Computed values

Within GGA-PBE, Ta2O5 [Pmmn] (-1.5% uniaxial strain along [010]) is found to have a mean electron effective mass of 0.50 m_e.
trigonal Al2 As3 In1 [P3m1] was studied in RPBE, where its calculated smallest direct gap equals 0.623 eV.
Within PBE0@PBE, orthorhombic ordered W0.25Mo0.75Te2 [Pmm2] (+2% (010) biaxial strain, out-of-plane dimension fixed) is found to have a calculated band gap of 1.76 eV.
Within r2SCAN+D3(BJ), BeBrCl [Ima2] (+1% uniaxial strain along [001]) is found to have an energy relative to the unstrained cell of 0.029 meV/atom and a uniaxial stress, positive in tension of 0.104 GPa.
antiperovskite Sc3SnC was studied in GGA-PBEsol, where its density of states within about 0.2 eV of the Fermi level equals 0.485 states/eV per atom.
Within r2SCAN+D3(BJ), tetragonal In1 N4 Sc2 Y1 [I4/mmm] (remark: without LO-TO splitting) is found to have a highest zone-center phonon frequency of 553 cm-1.
Within GGA-PBE, tetragonal Cr1 La2 O6 [I-42m] (biaxially strained by -1% in the (001) plane) is found to have a strain normal to the (001) plane of 1.071 %.
Within MACE-MPA-0 (machine-learned potential), CsMn2P2 [I4/mmm] is found to have a volume of 21.5 Å³/atom. Measurements on CsMn2P2 (I4/mmm) find a volume of 23.87 Å³/atom (diffraction).
Within HSE06+D3(BJ), cubic calcium chloride [Fm-3m] is found to have a calculated smallest direct gap of 6.278 eV. When CaCl2 (Pnnm) is measured, the band gap is 10.5 eV (single crystal, XPS and quantum yield).
Within SevenNet-l3i5 (machine-learned potential), Mg2CdZnO4 [P4mm] is found to have a volume of 11.1 Å³/atom.
monoclinic Mn1 Ni1 P2 S6 [C2] (biaxially strained by -2.4% in the (001) plane) was studied in rev-vdW-DF2, where its longest distance from S to its first shell of neighbours equals 2.034 Å and its strain normal to the (001) plane equals 1.028 %.
Within GGA-PBEsol, tetragonal Al2 Ni1 Ru1 [P4/mmm] (+2% (110) biaxial strain, out-of-plane dimension fixed) is found to have a mean distance to the nearest neighbour of 2.549 Å, a shortest distance from Al to its first shell of neighbours of 2.548 Å and a longest distance from Al to its first shell of neighbours of 3.001 Å.
monoclinic Au1 Cl4 Ga1 [C2/m] was studied in PBE+D3(BJ), where its formation energy equals -0.69 eV/atom.
rhombohedral yttrium orthoaluminate [R-3c] was studied in PW91, where its volume equals 10.4 Å³/atom. In experiments on YAlO3 (P63/mmc), the volume is 12.34 Å³/atom (diffraction).
cubic Ba1 Bi1 Na1 O6 Zr1 [F-43m] was studied in GGA-PBE, where its formation energy equals -2.14 eV/atom.
monoclinic As2 Ga4 P1 Sb1 [Cm] was studied in PET-OMAD-S (machine-learned potential), where its bulk modulus equals 62 GPa.
orthorhombic Ag1 Co1 Mg1 Sb1 [Pmn21] was studied in GGA-PBE, where its formation energy equals 0.04 eV/atom.
Within LDA, hexagonal calcium hydride chloride [P63/mmc] is found to have a calculated smallest direct gap of 3.369 eV.
Within GGA-PBEsol, trigonal lanthanum scandate [P3m1] is found to have a density of 5.681 g/cm³, a mean distance to the nearest neighbour of 2.180 Å, a lattice constant a of 3.680 Å, a lattice constant c of 5.780 Å and a mean distance from the Sc site to its 4 nearest neighbours of 2.098 Å. Measurements on LaScO3 (perovskite, Pnma) find a density of 5.786 g/cm³ (from unit-cell volume).
Within r²SCAN, trigonal ordered Ga0.625Al0.375Se [P3m1] is found to have a calculated smallest direct gap of 1.728 eV.
Within MACE-MPA-0 (machine-learned potential), orthorhombic N1 Ru1 Zr1 [Pmn21] is found to have a volume of 13.3 Å³/atom.
rock-salt zinc telluride was studied in GGA-PBE, where its density of states within about 0.2 eV of the Fermi level equals 0.517 states/eV per atom, its mean Fermi velocity equals 6.275 10⁵ m/s, its shear modulus (Hill average) equals 20.42 GPa, its Young's modulus (Hill average) equals 54.62 GPa, its elastic constant C11 equals 93.74 GPa and its elastic constant C12 equals 36.98 GPa. Measurements on ZnTe (F-43m) find a shear modulus of 23.5 GPa and a Young's modulus of 61 GPa (literature aggregate value).
trigonal ordered W0.5Mo0.5Se2 [P-3m1] (under uniaxial strain of -1.5% in the [11-20] direction) was studied in LDA, where its calculated band gap equals 0.74 eV. In the lab, W0.5Mo0.5Se2 (monolayer, P63/mmc) shows an optical gap of 1.63 eV (monolayer, 12 K, photoluminescence).
Within LAK, alpha-quartz germanium oxide [P3221] (+3% (0001) biaxial strain, out-of-plane dimension fixed) (remark: doubtful) is found to have a hole mass (harmonic mean over directions) of 4.093 m_e.
orthorhombic K1 O6 Sc1 Zr2 [Amm2] was studied in GGA-PBE, where its mean electron effective mass equals 1.71 m_e.
Within MACE-MPA-0 (machine-learned potential), Ga2AsBi [P3m1] is found to have an elastic constant C44 of 15.66 GPa, a Poisson's ratio (Hill average) of 0.325, a longitudinal speed of sound in a polycrystal of 3.247 km/s, a transverse speed of sound in a polycrystal of 1.652 km/s and an elastic Debye temperature of 180.2 K.
Within LDA, cubic tin [Pm-3m] is found to have a density of 7.261 g/cm³, a mean distance to the nearest neighbour of 3.005 Å, a lattice constant a of 3.005 Å and a mean distance from the Sn site to its 6 nearest neighbours of 3.005 Å. When Sn (white (β), I41/amd) is measured, the density is 7.28 g/cm³ (298 K).
Within GGA-PBE, hexagonal tungsten disilicide is found to have a density of 9.758 g/cm³, a mean distance to the nearest neighbour of 2.579 Å, a lattice constant a of 4.614 Å, a lattice constant c of 6.646 Å and a mean distance from the W site to its 10 nearest neighbours of 2.635 Å. In experiments on it, the density is 10.12 g/cm³ (CrSi2 type (C40), X-ray density) and a = 4.614, c = 6.414 Å (CrSi2 type, hexagonal, 300 K).
orthorhombic C1 S1 Ta2 [Amm2] (biaxially strained by +1.6% in the (001) plane) was studied in GGA-PBEsol, where its longest distance from C to its first shell of neighbours equals 2.297 Å and its strain normal to the (001) plane equals -1.771 %.
alpha-scandium was studied in GGA-PBE, where its volume equals 24.7 Å³/atom. In experiments on it, the volume is 24.81 Å³/atom (diffraction).
Within PBEsol+D3, Mg2TlGa [F-43m] is found to have a calculated band gap of 0.00 eV.
Within WC, CdMnSSe [Cm] is found to have a largest spin moment on one atom of 4.000 μB.